Within MACE-MPA-0 (machine-learned potential), TlHg3O2 (Pmma) (remark: doubtful: it relaxed to a cell whose proportions differ from the given one's by over 8%; without LO-TO splitting) is found to have a maximum zone-center phonon frequency (no LO-TO splitting) of 509 cm^-1. Within LDA, TaTi2PdSi4 (Pmmm) is found to have a N(E) within ~0.2 eV of E_F of 0.704 states/eV per atom. Within PBE, Ge2SiC (Pmm2) (+2% strain along the [010] axis, no transverse cell relaxation) is found to have a lowest zone-centre optic mode frequency (negative when imaginary) of 126.7 cm^-1. As measured, PtS (P42/mmc) has a volume of 18.36 Å³/atom (diffraction). Within GFN1-xTB (tight binding), PtS (P42/mmc) (remark: doubtful: it relaxed to a cell whose proportions differ from the given one's by over 8%) is found to have a cell volume per atom of 18.6 Å3/atom. Within r²SCAN, Zn4HfSnO8 (P2/m) is found to have a mean distance d_avg of the 6 nearest atoms from the Zn site of 2.314 Å. Within PBEsol, Cs2PbO3 (Cmcm) is found to have a cell volume per atom of 22.1 Å3/atom. Within PBE, TiTaCSi (P4/mmm) is found to have a cell volume per atom of 14.0 Å3/atom. In the lab, Ge (Fd-3m) shows a bulk modulus of 75 GPa (4-coordinated). germanium was studied in GFN1-xTB (tight binding), where its bulk modulus equals 69 GPa. Within MACE-MPA-0 (machine-learned potential), Ru3Co5Si8 (Cm) is found to have a cell volume per atom of 12.5 Å3/atom. Within LDA (VWN), AgZn3 (P-6m2) ((0001) biaxial strain, ε = +2.4%) (remark: doubtful) is found to have a N(E) within ~0.2 eV of E_F of 0.241 states/eV per atom and an average v_F of 11.23 10⁵ m/s. ordered Hf0.5Zr0.5O2 (P-4m2) (at a pressure of 12 GPa) was studied in vdW-DF, where its lowest zone-centre optic mode frequency (negative when imaginary) equals 110.5 cm^-1. Within r²SCAN+rVV10, NbW2S6 (P-3m1) (at 3 GPa) is found to have a unit-cell parameter a of 3.253 Å, a unit-cell parameter c of 17.17 Å, a crystallographic density D_x of 6.891 g/cc, an average nearest-neighbour interatomic distance of 2.427 Å and a mean distance d_avg of the 6 nearest atoms from the W site of 2.416 Å.